First-principles data

With r2SCAN+SOC, we obtain for intermetallic AgInGa$_{5}$ (No. 123) an average volume per atom of 20 Å3/atom.
With DFT (PBEsol), we obtain for K2TlBr3 (Immm) a Voigt–Reuss–Hill shear modulus of 7.77 GPa, a VRH Young's modulus of 20.26 GPa, a ν (Hill average) of 0.304, a longitudinal wave velocity of the polycrystalline aggregate of 2.594 km/s and a polycrystalline transverse sound velocity of 1.376 km/s.
With GW (G0W0 from r2SCAN), we obtain for AuCuBi$_{2}$O$_{2}$S$_{2}$ (No. 115) a theoretical E$_{g}$ of 0.8 eV.
With r2SCAN meta-GGA, we obtain for cristobalite-type germanium oxide (No. 92) (remark: doubtful: two programs disagree under PBEsol) a ν (Hill average) of 0.056. Measurements on GeO2 (amorphous) find a Poisson's ratio of 0.192.
Calculations on SrPbW$_{2}$O$_{8}$ (strontium lead tungsten oxide) (No. 82) with DFT (PBEsol) yield an average volume per atom of 15 Å3/atom.
Calculations on Pt6Ag2Zn (Fmmm) (+3.6% biaxial strain in the (001) plane) with PET-OMAD-S (machine-learned potential) yield a strain-induced change in total energy of 24.30 meV atom⁻¹ and an average in-plane stress (σ$_{xx}$ + σ$_{yy}$)/2 (tensile > 0) of 6.158 GPa.
Calculations on strontium trisulfide (SrS$_{3}$) (No. 41) (-2.4% biaxial strain parallel to (001)) with HSE06 hybrid DFT yield a theoretical minimum direct band gap of 2.253 eV, a m$_{h}$* (harmonic average over directions) of 0.781 m_e, a strain-induced change in total energy of 4.380 meV atom⁻¹ and an average in-plane stress (σ$_{xx}$ + σ$_{yy}$)/2 (tensile > 0) of -1.048 GPa.
With HSE03, we obtain for Bi$_{2}$Se (bismuth selenide) (No. 164) (shear strain of +0.75% between the [11-20] and [1-100] directions) a theoretical E$_{g}$ of 0.0 eV.
Calculations on rhombohedral perovskite BiAlO$_{3}$ (+2% biaxial strain in (10-10), no Poisson relaxation) with r2SCAN meta-GGA (remark: doubtful: two programs disagree under PBEsol) yield a strain-induced change in total energy of 7.672 meV atom⁻¹.
Calculations on intermetallic Zn$_{3}$Bi$_{2}$ (No. 164) with MACE-MPA-0 (machine-learned potential) yield an E$_{f}$ of 0.1 eV atom⁻¹.
Calculations on NaNbWO6 (P-421m) with DFT (PBEsol) yield a lowest photon energy hν with α ≥ 10 μm⁻¹ of 3.133 eV, a reflectance R at λ = 589 nm of 20.31 %, a real part of the complex refractive index at 589 nm of 2.641, an Im(ñ) at 589 nm of 0.000, a real part of the complex refractive index at 193 nm of 1.595 and an Im(ñ) at 193 nm of 0.801.
With PET-OMAD-S (machine-learned potential), we obtain for Pd6InSb (P4/mmm) an E$_{f}$ of -0.5 eV atom⁻¹.
Calculations on Pt$_{3}$Te$_{2}$ (platinum telluride) (No. 155) (+0.75% biaxial strain parallel to (11-20)) with mBEEF yield a DOS near E$_{F}$ (about ±0.2 eV) of 0.319 states/eV per atom.
With DFT (PBEsol), we obtain for Ag$_{2}$GaAsSe$_{4}$ (No. 82) a CBM effective mass of 0.37 m_e.
Calculations on Mg2HfGa (P4/mmm) with MACE-MPA-0 (machine-learned potential) yield an E$_{f}$ of -0.2 eV atom⁻¹.
Calculations on C$_{5}$H$_{4}$Cl$_{2}$OS$_{2}$ (No. 15) (fixed C$_{5}$H$_{4}$Br$_{2}$OS$_{2}$ cell) with HSE06+D3(BJ) yield a theoretical minimum direct band gap of 4.267 eV.
With r2SCAN meta-GGA, we obtain for intermetallic Ba$_{2}$MgBi$_{2}$ (No. 36) an average volume per atom of 40 Å3/atom.
With DFT (PBEsol), we obtain for Ru2Si2U (I4/mmm) (remark: not the ground state) an average volume per atom of 16 Å3/atom. Experiment gives Ru2Si2U (I4/mmm) a volume of 16.30 Å³/atom (diffraction).
Calculations on InGaAl8As4P6 (Pm) (-1.5% equibiaxial strain in (001)) with HSE06 hybrid DFT yield a unit-cell parameter a of 6.750 Å, a length of lattice vector b of 3.892 Å, a c-axis lattice parameter of 16.43 Å, a calculated density of 3.442 g/cc, a mean nearest-neighbour distance of 2.379 Å and a minimum first-shell distance around Al of 2.349 Å.
With HSE06 hybrid DFT, we obtain for V$_{2}$MoGe$_{2}$ (vanadium molybdenum germanide) (No. 127) (+1% biaxial strain parallel to (110)) an average volume per atom of 14 Å3/atom.
Calculations on intermetallic TaRuFeAl (No. 216) with r2SCAN meta-GGA yield an average volume per atom of 14 Å3/atom.
With DFT (PBEsol), we obtain for intermetallic Cu$_{7}$Pb (No. 225) a bulk modulus B of 133 GPa.
Calculations on LiH$_{2}$I (No. 11) (-0.75% biaxial strain parallel to (001)) with r2SCAN+D3(BJ) yield a theoretical minimum direct band gap of 5.397 eV.
With HSE03, we obtain for Y$_{2}$TeS (No. 194) a softest optical mode frequency at q = 0 (negative if unstable) of 76.62 cm-1.
Calculations on molybdenum diphosphide (MoP$_{2}$) (No. 191) with WC (remark: doubtful) yield a ⟨v$_{F}$⟩ of 5.545 10⁵ m/s.
With EAM (force field), we obtain for Pt5Au (P-62m) a bulk modulus B of 256 GPa.
With r2SCAN meta-GGA, we obtain for GaIn$_{3}$AlN$_{5}$ (gallium indium aluminum nitride) (No. 160) (ε_[11-20] = -2.25%, uniaxial) an average volume per atom of 14 Å3/atom.
Calculations on Mg2Hg3Zn2Te7 (R3m) (-1.5% biaxial strain in the (10-10) plane) with HSE06 hybrid DFT yield a theoretical E$_{g}$ of 0.9 eV.
With SOGGA, we obtain for C$_{8}$H$_{6}$O$_{4}$S$_{2}$W (No. 2) a CBM effective mass of 3.23 m_e.
With DFT (PBEsol), we obtain for Cu$_{3}$SbTe$_{4}$ (No. 42) (I-42m ordering) a DOS near E$_{F}$ (about ±0.4 eV) of 0.401 states/eV per atom.
Calculations on In$_{2}$PbFeCl$_{6}$ (indium lead iron chloride) (No. 148) (ε_[11-20] = -2.4%, uniaxial) with DFT (PBEsol) yield an average volume per atom of 27 Å3/atom.
With DFT (PBEsol), we obtain for Mg$_{2}$Sc$_{2}$MnS$_{6}$ (magnesium scandium manganese sulfide) (No. 12) (remark: doubtful: the gap is so narrow that the bands may be inverted) a m$_{h}$* (harmonic average over directions) of 1.387 m_e.